Computed values

r2SCAN+rVV10 predicts that GaTa4Te4Se4 (F-43m) has a log moment slope with log volume of 2.84 and a hydrostatic bulk modulus of 66.9 GPa.
DFT (r2SCAN) predicts that Rh2SnSb (Pmc21) has a formation energy of -0.56 eV per atom.
r2SCAN+U predicts that RbTl2UCl6 (R3) has a field gradient Vzz (Rb) of 1.80 ×10²¹ V/m², a field gradient's asymmetry (Rb) of 0.00, a quadrupole coupling size (Rb) of 5.82 MHz and a highest NQR line (Rb) of 2.91 MHz.
DFT (r2SCAN) gives Ca3Ag2Al4 (C2/m) a reflectance (450 nm) of 55 %, a reflectance (550 nm) of 67 %, a reflectance (633 nm) of 69 % and a reflectance (650 nm) of 69 %.
DFT (r2SCAN) predicts that potassium silver carbonate (KAgCO3) (Ibca) has a bulk modulus of 40 GPa.
r2SCAN+U predicts that kieserite-type CoSeO4·H2O has a mean Bader charge (Co) of 1.49 e, a mean Bader charge (H) of 0.65 e, a mean Bader charge (Se) of 2.99 e and a mean Bader charge (O) of -1.16 e.
DFT (r2SCAN) gives BaPt4Sn4 (P42/n) an electrons per atom (filled shells, Ba 5p) of 6.0, a band centre from the Fermi level (filled shells, Ba 5p) of -14.25 eV, an electrons per atom (filled shells, Pt 5d) of 9.1, a band centre from the Fermi level (filled shells, Pt 5d) of -3.54 eV, an electrons per atom (filled shells, Sn 5s) of 1.5 and a band centre from the Fermi level (filled shells, Sn 5s) of -7.78 eV.
r2SCAN+rVV10 gives Cs4PaO5 (I4) a field gradient Vzz (Cs) of 11.2 ×10²¹ V/m², a field gradient's asymmetry (Cs) of 0.78, a quadrupole coupling size (Cs) of 0.932 MHz and a highest NQR line (Cs) of 0.187 MHz.
r2SCAN+rVV10 predicts that FePd2Te6 (C2/m) has a largest spin moment within a sphere of 2.69 μB.
As measured, CoF2 (P42/mnm) has a bulk modulus of 108.7 GPa. As measured, CoF2 (rutile, P42/mnm) has a shear modulus of 39.22 GPa (298 K, Hill average from single-crystal elastic constants, resonance) and a Poisson's ratio of 0.347 (298 K, Hill average from single-crystal elastic constants, ultrasonic pulse). As measured, CoF2 (tetragonal, P42/mnm) has a density of 4.46 g/cm³. r2SCAN+U gives cobalt(II) fluoride (CoF2) (Pbcn) a shear modulus of 36.2 GPa, a Young's modulus of 97.6 GPa, a Poisson ratio of 0.35, a density of 4.65 g/cm³, a hydrostatic bulk modulus of 104 GPa and a universal anisotropy index of 0.87.
r2SCAN+rVV10 gives AuSnSb2 (Cmmm) an interband ε2 (0.5 eV) of 150, an interband ε2 (0.75 eV) of 78, an interband ε2 (1 eV) of 73, an interband ε2 (1.25 eV) of 46, an interband ε2 (1.5 eV) of 30 and an interband ε2 (2 eV) of 15.
r2SCAN+U predicts that Ag2FeTeO6 (P21/c) has a plasma frequency of 0.89 eV, a rms Fermi velocity of 1.63 ×10⁵ m/s, a resistivity times mean free path of 108 ×10⁻¹⁶ Ω m², a lowest plasma frequency of 0.40 eV, a highest plasma frequency of 1.42 eV and a resistivity times mean free path along best axis of 45.6 ×10⁻¹⁶ Ω m².
DFT (r2SCAN) gives HfTi2Pd2 (I4/mmm) an interband ε2 (3 eV) of 7.7 and an interband ε2 (5 eV) of 11.
r2SCAN+U predicts that SrCrSi4O10 (P4/ncc) has an elastic constant (C11) of 203 GPa, an elastic constant (C12) of 93.8 GPa, an elastic constant (C13) of 62.1 GPa, an elastic constant (C33) of 108 GPa, an elastic constant (C44) of 22.5 GPa and an elastic constant (C66) of 65.3 GPa.
r2SCAN+rVV10 gives C22H18Br2N2O8 (C2/m) an energy above hull of 214 meV/atom, a cohesive energy of 5.10 eV/atom and a density of 1.89 g/cm³.
DFT (r2SCAN) gives Cd6RhO8 (Fm-3m) a states at the Fermi level per eV per atom of its element (Cd 4d) of 0.014, a states at the Fermi level per eV per atom of its element (Rh 4d) of 1.73 and a states at the Fermi level per eV per atom of its element (O 2p) of 0.16.